DFT results

Crystal, Space group, System, measured, Functional, Remark, Maximum site-projected spin moment [Bohr magnetons]
GdP5, P21/m, "(001) surface, 10.4 Å film", -, DFT-HSE06, -, 6.970
LiNi2IO6, R3, -, -, LDA+U, -, 1.704
orthorhombic perovskite neodymium scandate, -, -, "ordered moment = 2.07 μB (for Nd, 0.5 K, powder neutron diffraction)", HISS, -, 2.881
(11-20)-oriented NiMnF6 surface, "R-3, No. 148", 7.4 Å thick film, -, r2SCAN+rVV10, -, 2.781
gadolinium nickelate (GdNiO3), "R-3c, No. 167", "Sr incorporated on the Gd sublattice, 1 out of 8", -, DFT-r2SCAN, -, 6.759
theta-Al2O3, C2/m, "Nb substituting for Al (6-fold site), 1 in 12", -, DFT-PBEsol, "doubtful: differences from other cells or methods may come from unequal k-meshes, smearings or other settings", 1.050
thulium disilicate (Tm2Si2O7), "C2/m, No. 12", -, -, N12-SX, not the ground state, 1.983
(100)-oriented AuMnO3 surface, "P2_1/m, No. 11", 4.4 Å thick film, -, r2SCAN+rVV10, not the ground state, 3.384